Simulation summary

We ran r2SCAN meta-GGA on beta-GeS2 (P21/c) and found that its formation energy is -0.40 eV per atom. Experiment gives it a formation enthalpy of -125 kJ/mol, or -0.431 eV per atom (at 298 K, by fluorine bomb calorimetry).